PET-OMat-S (machine-learned potential) predicts that AlScInN$_{3}$ in C2/c, monoclinic (C2 ordering, 71% unlike pairs) has a shear modulus (Hill average) of 119.4 GPa, a Young's modulus (Hill average) of 298.0 GPa, a highest zone-centre vibration of the computed cell of 638.0 cm⁻¹ and an energy relative to the Imm2 order of -5.405 meV/atom.

As measured, SiO2 (P42/mnm) has a shear modulus of 228 GPa (Brillouin scattering), a Young's modulus of 536.2 GPa (stishovite), a C11 of 453 GPa (stishovite (rutile structure), 298 K), a C12 of 211 GPa (stishovite (rutile structure), 298 K) and a C13 of 203 GPa (stishovite (rutile structure), 298 K). r2SCAN meta-GGA predicts that stishovite (SiO2) in P42/mnm has a shear modulus (Hill average) of 226.4 GPa, a Young's modulus (Hill average) of 546.4 GPa, an elastic constant C11 of 452.4 GPa, an elastic constant C12 of 202.7 GPa and an elastic constant C13 of 195.5 GPa.

PET-OMAD-S (machine-learned potential) predicts that NbGeO$_{4}$ in I$\bar{4}$m2, tetragonal has a shear modulus (Hill average) of 48.37 GPa, a Young's modulus (Hill average) of 130.2 GPa, an elastic constant C11 of 255.9 GPa, an elastic constant C12 of 75.54 GPa, an elastic constant C13 of 101.2 GPa and an elastic constant C33 of 200.9 GPa.

PET-MAD-S 1.6 (machine-learned potential) gives sodium lanthanum titanate in Fm$\bar{3}$m, cubic (P = 12 GPa) a shear modulus (Hill average) of 123.9 GPa, a Young's modulus (Hill average) of 317.2 GPa, an elastic constant C11 of 446.3 GPa, an elastic constant C12 of 138.4 GPa and an elastic constant C44 of 107.1 GPa.

PET-MAD-S 1.6 (machine-learned potential) predicts that In$_{2}$Ga$_{5}$As$_{7}$ in P1, triclinic has a shear modulus (Hill average) of 35.67 GPa, a Young's modulus (Hill average) of 89.16 GPa, a Poisson's ratio (Hill average) of 0.250, a Vickers hardness (empirical estimate) of 5.386 GPa, a longitudinal speed of sound in a polycrystal of 4.463 km/s and a transverse speed of sound in a polycrystal of 2.577 km/s.

PET-OMAD-S (machine-learned potential) gives TlInSSe in P4/mmm, tetragonal a shear modulus (Hill average) of 15.07 GPa, a Young's modulus (Hill average) of 41.54 GPa, an elastic constant C11 of 72.16 GPa, an elastic constant C12 of 45.15 GPa, an elastic constant C13 of 48.29 GPa and an elastic constant C33 of 86.53 GPa.

MACE-MPA-0 (machine-learned potential) gives Ba$_{3}$TaSn$_{2}$O$_{9}$ in P4/mmm, tetragonal a shear modulus (Hill average) of 81.23 GPa, a Young's modulus (Hill average) of 195.7 GPa, an elastic constant C11 of 228.4 GPa, an elastic constant C12 of 64.20 GPa, an elastic constant C13 of 55.30 GPa and an elastic constant C33 of 191.1 GPa.

PET-OMat-S (machine-learned potential) gives VNb$_{5}$N$_{6}$ in P$\bar{6}$m2, hexagonal a shear modulus (Hill average) of 157.6 GPa, a Young's modulus (Hill average) of 405.4 GPa, an elastic constant C11 of 534.0 GPa, an elastic constant C12 of 210.2 GPa, an elastic constant C13 of 189.1 GPa and an elastic constant C33 of 608.7 GPa.

PET-OMat-S (machine-learned potential) gives Sr$_{2}$CrCoO$_{6}$ in P4/mmm, tetragonal a shear modulus (Hill average) of 64.77 GPa, a Young's modulus (Hill average) of 166.1 GPa, an elastic constant C11 of 175.8 GPa, an elastic constant C12 of 121.5 GPa, an elastic constant C13 of 93.69 GPa and an elastic constant C33 of 177.4 GPa.

PET-OMAD-S (machine-learned potential) gives Re$_{3}$Bi$_{2}$S$_{3}$ in P$\bar{6}$2m, hexagonal a shear modulus (Hill average) of 40.30 GPa, a Young's modulus (Hill average) of 107.5 GPa, an elastic constant C11 of 271.4 GPa, an elastic constant C12 of 149.6 GPa, an elastic constant C13 of 109.0 GPa and an elastic constant C33 of 78.65 GPa.

MACE-MPA-0 (machine-learned potential) predicts that ordered Rb$_{0.5}$K$_{0.5}$SbO$_{3}$ in P4/mmm, tetragonal has a shear modulus (Hill average) of 94.90 GPa, a Young's modulus (Hill average) of 227.7 GPa, a Poisson's ratio (Hill average) of 0.200, a longitudinal speed of sound in a polycrystal of 6.620 km/s, a transverse speed of sound in a polycrystal of 4.056 km/s and an elastic Debye temperature of 561.8 K.

PET-OMAD-S+D3(BJ) (machine-learned potential) predicts that Mg2AsCl in R3m (remark: doubtful: it relaxed to a cell whose proportions differ from the given one's by over 8%) has a shear modulus (Hill average) of 7.82 GPa, a Young's modulus (Hill average) of 21.69 GPa, an elastic constant C11 of 78.91 GPa, an elastic constant C12 of 50.01 GPa, an elastic constant C13 of 17.89 GPa and an elastic constant C33 of 25.01 GPa.

PET-OMat-S (machine-learned potential) gives TaTiN$_{2}$ in Imm2, orthorhombic a shear modulus (Hill average) of 201.9 GPa, a Young's modulus (Hill average) of 494.1 GPa, a Poisson's ratio (Hill average) of 0.224, a longitudinal speed of sound in a polycrystal of 7.423 km/s, a transverse speed of sound in a polycrystal of 4.429 km/s and an elastic Debye temperature of 669.5 K.

PET-OMat-S (machine-learned potential) gives V$_{3}$C$_{2}$F in P$\bar{4}$m2, tetragonal a shear modulus (Hill average) of 89.80 GPa, a Young's modulus (Hill average) of 225.4 GPa, an elastic constant C11 of 327.6 GPa, an elastic constant C12 of 36.74 GPa, an elastic constant C13 of 86.24 GPa and an elastic constant C33 of 306.9 GPa.

PET-OMat-S+D3(BJ) (machine-learned potential) gives BiSb$_{3}$S$_{6}$ in R3m, rhombohedral a shear modulus (Hill average) of 19.67 GPa, a Young's modulus (Hill average) of 49.95 GPa, an elastic constant C11 of 80.26 GPa, an elastic constant C12 of 27.33 GPa, an elastic constant C13 of 22.45 GPa and an elastic constant C33 of 40.55 GPa.

r2SCAN meta-GGA gives cadmium metaarsenate in P$\bar{3}$1m, trigonal a shear modulus (Hill average) of 70.62 GPa, a Young's modulus (Hill average) of 183.8 GPa, an elastic constant C11 of 352.7 GPa, an elastic constant C12 of 150.7 GPa and an elastic constant C13 of 78.69 GPa.

PET-OMat-S (machine-learned potential) predicts that InGa2BSb4 in Pmm2 has a shear modulus (Hill average) of 26.88 GPa, a Young's modulus (Hill average) of 68.29 GPa, a Poisson's ratio (Hill average) of 0.270, a Vickers hardness (empirical estimate) of 4.059 GPa, a longitudinal speed of sound in a polycrystal of 3.931 km/s and a transverse speed of sound in a polycrystal of 2.206 km/s.

As measured, PbTe (Fm-3m) has a shear modulus of 21.1 GPa (300 K, from measured sound speeds, ultrasonic pulse-echo), a Young's modulus of 54.1 GPa (300 K, ultrasonic pulse-echo), a C11 of 105.3 GPa (altaite, 298 K), a C12 of 7.7 GPa (single crystal, 298 K, adiabatic), a C44 of 13.22 GPa (single crystal, 300 K) and a Poisson's ratio of 0.256 (isotropic average of measured elastic constants). MS2 gives rock salt lead telluride in Fm$\bar{3}$m, cubic a shear modulus (Hill average) of 27.51 GPa, a Young's modulus (Hill average) of 68.21 GPa, an elastic constant C11 of 125.2 GPa, an elastic constant C12 of 2.89 GPa, an elastic constant C44 of 15.04 GPa and a Poisson's ratio (Hill average) of 0.240.

MACE-MPA-0 (machine-learned potential) predicts that Hf$_{3}$WC$_{4}$ in Pm$\bar{3}$m, cubic has a shear modulus (Hill average) of 214.9 GPa, a Young's modulus (Hill average) of 525.1 GPa, an elastic constant C11 of 643.7 GPa, an elastic constant C12 of 150.1 GPa and an elastic constant C44 of 195.9 GPa.

rigid-ion Morse (force field) gives magnesium metagermanate in R32, rhombohedral a shear modulus (Hill average) of 96.61 GPa, a Young's modulus (Hill average) of 249.1 GPa, an elastic constant C11 of 326.7 GPa, an elastic constant C12 of 139.2 GPa, an elastic constant C13 of 110.8 GPa and an elastic constant C33 of 401.5 GPa.

MACE-MPA-0 (machine-learned potential) predicts that rock salt indium nitride in Fm$\bar{3}$m, cubic has a shear modulus (Hill average) of 94.08 GPa, a Young's modulus (Hill average) of 238.5 GPa, an elastic constant C11 of 275.2 GPa, an elastic constant C12 of 118.7 GPa, an elastic constant C44 of 106.4 GPa and a Poisson's ratio (Hill average) of 0.267.

Experiment gives In (A6, I4/mmm) a shear modulus of 3.68 GPa. Experiment gives In (tetragonal, I4/mmm) a Young's modulus of 10.7 GPa. PET-OMAD-S (machine-learned potential) predicts that indium in R$\bar{3}$m, rhombohedral (remark: doubtful: it relaxed to a cell whose proportions differ from the given one's by over 8%) has a shear modulus (Hill average) of 5.36 GPa, a Young's modulus (Hill average) of 15.41 GPa, an elastic constant C11 of 55.05 GPa, an elastic constant C12 of 36.79 GPa, an elastic constant C13 of 32.56 GPa and an elastic constant C33 of 59.13 GPa.

MACE-MPA-0+D3(BJ) (machine-learned potential) predicts that CuPt-ordered GaP$_{0.5}$As$_{0.5}$ has a shear modulus (Hill average) of 40.63 GPa, a Young's modulus (Hill average) of 104.4 GPa, an elastic constant C11 of 142.6 GPa, an elastic constant C12 of 53.99 GPa, an elastic constant C13 of 46.10 GPa and an elastic constant C33 of 149.2 GPa.

PET-OMat-S (machine-learned potential) gives cristobalite-type boron phosphate (fixed BAsO$_{4}$ cell) a shear modulus (Hill average) of 63.21 GPa, a Young's modulus (Hill average) of 128.1 GPa, an elastic constant C11 of 136.5 GPa, an elastic constant C12 of -51.22 GPa, an elastic constant C13 of 25.78 GPa and an elastic constant C33 of 150.7 GPa.